Computed values

Crystal	Space group	Case	experiment	Method	Remark	Result
Na2WO2F4	C2/m	-	-	hybrid DFT (HSE06)	-	calculated band-gap energy 4.34 eV
MgCu<sub>2</sub>SiS<sub>4</sub>	I-42m, No. 121	+2.25% biaxial strain in the (001) plane, other dimensions held	-	DFT (LDA)	-	E<sub>strain</sub> 10.54 meV per atom; mean in-plane stress (negative in compression) 4.181 GPa
NaSiH	P2<sub>1</sub>/m, No. 11	-	-	MACE-MPA-0 (machine-learned potential)	-	formation energy from the elements -0.08 eV per atom
Pd<sub>7</sub>Cu	Fm-3m, No. 225	-	-	vdW-DF3-opt1	without LO-TO splitting	highest phonon wavenumber at q = 0 (without LO–TO splitting) 250 cm^-1
SnPbSi<sub>2</sub>O<sub>8</sub>	C2/m, No. 12	-	-	DFT (LDA)	-	CBM effective mass 0.26 m₀
NaMgPO4	I-4	at 20 GPa	-	DFT (r2SCAN)	-	lowest zone-center optical phonon frequency (negative if imaginary) 143.6 cm^-1
Cd<sub>2</sub>Pb<sub>3</sub>S<sub>3</sub>Se<sub>2</sub>	Imm2, No. 44	-	-	GW (G₀W₀@r2SCAN)	-	calculated band-gap energy 1.49 eV
LiAg3Sr4As4	I-42m	-	-	hybrid DFT (HSE06)	-	enthalpy of mixing ΔH<sub>mix</sub> from the P4/nmm end members LiSrAs and AgSrAs -6.365 meV per atom
CdRh<sub>2</sub>In	Fm-3m, No. 225	-	-	DFT (LDA)	-	cell volume per atom 15.7 Å^3/atom
MgCd<sub>2</sub>C<sub>3</sub>N<sub>6</sub>	C2/m, No. 12	-	-	DFT (r2SCAN)	-	mean separation ⟨d⟩ between magnesium and its 6 closest neighbors 2.206 Å; mean separation ⟨d⟩ between cadmium and its 6 closest neighbors 2.377 Å
L12 Ni3Sn	Pm-3m	-	-	DFT-PBEsol	-	DOS near E<sub>F</sub> (about ±0.4 eV) 0.836 states/eV per atom
ordered In<sub>0.4</sub>Ga<sub>0.2</sub>Al<sub>0.4</sub>N	I-4m2, No. 119	-	-	PET-MAD-S 1.6 (machine-learned potential)	-	compression modulus 174 GPa
VCu<sub>3</sub>	Fm-3m, No. 225	-	-	SevenNet-l3i5 (machine-learned potential)	-	VRH shear modulus G 39.36 GPa; Young's modulus E in the Hill approximation 108.8 GPa; ν (Hill average) 0.382
Cu3N	P6322	-	Cu3N (cubic anti-ReO3, Pm-3m): highest zone-centre phonon = 629.1 cm⁻¹ (film, FTIR reflectivity and transmissivity)	DFT-PBEsol	without LO-TO splitting	highest phonon wavenumber at q = 0 (without LO–TO splitting) 523 cm^-1
Cs4RbCuO2Te	P4/mmm	-	-	mBEEF	-	cell volume per atom 38.2 Å^3/atom
SrSnTeO<sub>6</sub>	P312, No. 149	-	-	hybrid DFT (HSE06)	-	formation energy from the elements -1.81 eV per atom
ordered Hg<sub>0.5</sub>Zn<sub>0.5</sub>Se<sub>0.75</sub>Te<sub>0.25</sub>	Cm, No. 8	+2.4% biaxial strain in the (001) plane, other dimensions held	-	PET-MAD-S 1.6 (machine-learned potential)	-	E<sub>strain</sub> 10.43 meV per atom; mean in-plane stress (negative in compression) 2.428 GPa
Mg<sub>2</sub>LaTaO<sub>6</sub>	P2<sub>1</sub>/c, No. 14	-	-	DD-PBE0+SOC	-	calculated direct gap E<sub>g</sub>,dir 6.381 eV
IrPtAl2	Cmmm	-	-	HSEsol	-	DOS near E<sub>F</sub> (about ±0.2 eV) 0.176 states/eV per atom; average electron speed at the Fermi level 11.43 10⁵ m/s
PNO<sub>2</sub>F<sub>6</sub>	Cmmm, No. 65	at 1 GPa	-	HSE06+D3	-	lowest zone-center optical phonon frequency (negative if imaginary) 34.40 cm^-1
CsLiHgF<sub>6</sub>	P312, No. 149	-	-	r2SCAN+D3(BJ)-ATM	-	formation energy from the elements -1.93 eV per atom
zinc-blende boron phosphide	F-43m, No. 216	-3% biaxial strain in the (110) plane	unstrained BP (F-43m): band gap = 2.0 eV (300 K)	hybrid DFT (HSE06)	-	calculated band-gap energy 1.49 eV
NiSn	P63/mmc	+1.5% uniaxial strain along [0001], other dimensions held	-	WC	-	lowest zone-center optical phonon frequency (negative if imaginary) 139.2 cm^-1
In<sub>4</sub>Al<sub>3</sub>N<sub>2</sub>Sb<sub>5</sub>	R3m, No. 160	-	-	DFT (r2SCAN)	-	ρ<sub>calc</sub> 5.238 g cm⁻³; average nearest-neighbor distance 2.459 Å; unit-cell parameter a 4.190 Å; lattice parameter c 73.64 Å; avg. NN distance at the N site (4 neighbors) 2.343 Å
Bi<sub>3</sub>ScSe<sub>3</sub>Te<sub>3</sub>	R3m, No. 160	-	-	PET-MAD-S 1.6+D3(BJ) (machine-learned potential)	-	lowest zone-center optical phonon frequency (negative if imaginary) 17.49 cm^-1
lanthanum scandate (LaScO<sub>3</sub>)	P-6m2, No. 187	-	-	DFT-PBEsol	-	CBM effective mass 0.52 m₀
Hf2PdSi2	Immm	-	-	hybrid DFT (HSE06)	-	compression modulus 171 GPa
NaBa<sub>4</sub>B<sub>3</sub>N<sub>6</sub>	Im-3m, No. 229	-	a = 7.917 Å (diffraction), density = 4.61 g/cm³ (cubic, calculated from X-ray cell)	DFT (r2SCAN)	-	unit-cell parameter a 7.909 Å; ρ<sub>calc</sub> 4.623 g cm⁻³; average nearest-neighbor distance 1.872 Å
diamond cubic tin	-	+3% biaxial strain in the (001) plane	-	PET-MAD-S 1.6 (machine-learned potential)	-	E<sub>strain</sub> 10.04 meV per atom; mean in-plane stress (negative in compression) 1.518 GPa
K<sub>2</sub>HgSiS<sub>2</sub>Se<sub>2</sub>	C2, No. 5	-	-	DFT-PBEsol	-	total (electronic + ionic) dielectric constant 13.2
ordered HgS<sub>0.75</sub>Te<sub>0.125</sub>Se<sub>0.125</sub>	Pm, No. 6	-	-	DFT-PBEsol	-	VRH shear modulus G 14.63 GPa; Young's modulus E in the Hill approximation 40.35 GPa; maximum zone-centre phonon frequency ω<sub>max</sub> of the modelled cell 273.7 cm^-1; enthalpy of mixing ΔH<sub>mix</sub> from the Pmn21 end members Hg<sub>4</sub>S<sub>3</sub>Se and Hg<sub>4</sub>S<sub>3</sub>Te 1.545 meV per atom; ν (Hill average) 0.379; longitudinal acoustic velocity (polycrystalline average) 3.110 km/s
SnGeCO<sub>6</sub>	P312, No. 149	-	-	SOGGA11	-	calculated band-gap energy 1.44 eV